Compound  Symmetry  System  experiment  Theory  Remark  Result
dhcp aluminum  -  (0001) facet, t_film = 11.7 Å  Al (fcc, Fm-3m): mean surface energy = 1.1 J/m²  EAM (force field)  -  surface formation energy 0.91 J m-2
titanium molybdenum nitride (TiMoN2)  No. 164  (10-10) facet, t_film = 4.9 Å  -  PBEsol  -  near-Fermi-level density of states (DOS, window half-width ≈ 0.2 eV) 0.517 states/eV per atom
In5As4Sb  R3m  (11-20) surface, 4.4 Å film  -  PBEsol  -  electron affinity 3.66 eV
B2 CoAl  Pm-3m  (110) surface, 10.0 Å film  -  PBE  -  near-Fermi-level density of states (DOS, window half-width ≈ 0.2 eV) 0.592 states/eV per atom
Al2InB3Sb3As3  No. 8  -  -  WC  -  near-Fermi-level density of states (DOS, window half-width ≈ 0.4 eV) 0.103 states/eV per atom
Pt6STe5  No. 8  -  -  PBEsol  -  shortest interatomic distance d_min 2.342 Å
Y6Tl2SiC  No. 225  -  -  PET-MAD-S 1.6 (machine-learned potential)  doubtful: the cell and its end members may not have kept one structure  ΔE_mix vs. Pm-3m Y3TlC and Pm-3m Y3TlSi 5.682 meV per atom
WMoGe2Si2  No. 65  substitutional gallium on the germanium site, site fraction 1/12  -  PBE  -  near-Fermi-level density of states (DOS, window half-width ≈ 0.4 eV) 0.213 states/eV per atom
tin disulfide  No. 227  (001) facet, t_film = 10.4 Å  bulk SnS2 (P-3m1): band gap = 2.2 eV (298 K, direct)  PBE  -  computed Eg 0.88 eV
Li2VAlO4  Pmmn  (100) surface, 6.1 Å film  -  PBEsol  -  computed Eg 0.19 eV
lead metagermanate  No. 161  neutral germanium-on-lead antisite, relative to the pure elements, supercell of 30 atoms  -  PET-OMat-S (machine-learned potential)  -  defect formation enthalpy ΔHf 0.66 eV
cubic nickel diarsenide  -  -  volume = 16.01 Å³/atom (diffraction)  PW91  -  average volume per atom 16.3 Å³ per atom
VCr3O4Cl4  -  sheet  -  PBE  -  mean nearest-neighbour distance 2.100 Å; thickness t measured between outermost atomic centres 5.139 Å; a-axis lattice constant 6.483 Å; b lattice parameter 7.708 Å; average distance between Cr and its 4 nearest neighbours 2.014 Å; average distance between V and its 4 nearest neighbours 2.042 Å
intermetallic PtSn4  No. 68  (001) facet, t_film = 12.8 Å  -  PBEsol  -  mean nearest-neighbour distance 2.695 Å; vertical distance between the film's topmost and bottommost nuclei 11.56 Å; shortest interatomic distance d_min 2.634 Å
tellurium dioxide  No. 96  (001) facet, t_film = 11.2 Å  -  PBE  doubtful: it includes the strain energy of another functional's geometry  surface formation energy 0.51 J m-2
chromium  No. 229  (001) facet, t_film = 7.0 Å  Cr (bcc, Im-3m): mean surface energy = 2.2 J/m²  r2SCAN  doubtful: it includes the strain energy of another functional's geometry  surface formation energy 1.87 J m-2
aluminum arsenide  -  (110) facet, t_film = 18.1 Å  AlAs (F-43m): electron affinity = 3.5 eV (approximate value)  HSEsol  -  electron affinity 4.25 eV
W4SeTe7  No. 6  neutral interstitial hydrogen atom, relative to the pure elements, supercell of 24 atoms  -  optB88-vdW  doubtful: it includes the strain energy of another functional's geometry  defect formation enthalpy ΔHf 0.59 eV
magnesium copper oxide (MgCuO2)  No. 141  neutral interstitial hydrogen atom, relative to the pure elements, supercell of 32 atoms  -  PBE  doubtful: it includes the strain energy of another functional's geometry  defect formation enthalpy ΔHf 0.37 eV
intermetallic Ru2CuAl6  No. 12  (100) facet, t_film = 16.7 Å  -  PBEsol  -  work function φ 3.98 eV
WCoCuAl  P4mm  (110) surface, 3.9 Å film  -  r2SCAN+rVV10  doubtful: it includes the strain energy of another functional's geometry  surface formation energy 2.27 J m-2
AgCuNiSn  F-43m  (110) surface, 6.7 Å film  -  r2SCAN  doubtful  near-Fermi-level density of states (DOS, window half-width ≈ 0.2 eV) 0.461 states/eV per atom
aluminum chloride  No. 12  free-standing 2D crystal, number of layers: 1  -  TPSS  -  E_vac − E_VBM 8.00 eV
intermetallic CoPtNi  No. 156  -  -  EAM (force field)  -  average volume per atom 12.2 Å³ per atom